crystal & symmetry & case & theory & remark & result & measured \\
\hline
Au4Si & I-42m & - & r²SCAN & - & lowest optical phonon at the zone centre (negative if imaginary) 30.79 cm⁻¹ & - \\
NbVW & P-3m1 & applied [0001]–[1-100] shear of +5.4% & HISS & doubtful: it relaxed to a cell whose proportions differ from the given one's by over 8% & lowest optical phonon at the zone centre (negative if imaginary) 120.9 cm⁻¹ & - \\
BaIrTe & P-6m2 & - & r²SCAN & - & density of states within about 0.2 eV of the Fermi level 0.814 states/eV per atom; Drude plasma energy (mean over directions) 3.990 eV; Drude plasma energy (in the basal plane) 4.811 eV; Drude plasma energy (along c) 1.215 eV; resistivity times mean free path, ρλ (mean over directions) 17.08 10⁻¹⁶ Ω m²; resistivity times mean free path, ρλ (in the basal plane) 12.31 10⁻¹⁶ Ω m² & - \\
Pb2S3SeZn2 & R3m & - & PBEsol & - & formation energy -0.49 eV/atom & - \\
monoclinic hafnia & - & applied [100]–[010] shear of +3% & PBEsol & - & energy relative to the unstrained cell 4.507 meV/atom; shear stress 4.210 GPa & - \\
FeLa2O6Zn & R-3 & external pressure of 20 GPa & r²SCAN & - & magnetic moment 0.40 μB/atom & - \\
magnesium cyanamide & P6_3/mmc & applied [1-100]–[0001] shear of +6.75% & GW (G₀W₀@PBEsol) & - & computed band gap 6.15 eV & - \\
Cu5Ni & P4/mmm & - & SevenNet-0 (machine-learned potential) & without LO-TO splitting & highest zone-center phonon 254 cm-1 & - \\
InAlN2 & R3m & - & PBEsol on HSE06 bands+SOC & - & hole mobility at 300 K (in the basal plane) 71.30 cm²/(V s); hole mobility at 300 K (along c) 13.96 cm²/(V s); hole mobility at 300 K (in the strained plane, on average) 42.63 cm²/(V s); hole mobility at 300 K (normal to the strained plane) 71.30 cm²/(V s) & - \\
MgZr2O5 & Cmcm & - & PBEsol & - & mean electronic relative permittivity 4.017; long-wavelength refractive index (mean over directions) 2.004 & - \\
ordered Ge0.625Si0.375 & Pm & - & r²SCAN+rVV10 & - & computed smallest direct gap 0.541 eV & - \\
AgGaMn & P6_3/mmc & fixed MnCuGa cell & r²SCAN & doubtful; without LO-TO splitting & highest zone-center phonon 289 cm-1 & - \\
N4TiVZr2 & P3m1 & fixed Zr2TiNbN4 cell & r²SCAN & - & computed band gap 0.00 eV & - \\
CsK2O8P2Sc & P-3m1 & - & LDA & - & volume 13.9 Å³/atom & volume = 14.72 Å³/atom (293 K, diffraction) \\
CdGaInS2Te2 & P1 & - & AM05 & - & hole mass (harmonic mean over directions) 0.267 m_e & - \\
Pb5Si2C & Cmm2 & - & HSEsol & - & density of states within about 0.2 eV of the Fermi level 0.380 states/eV per atom & - \\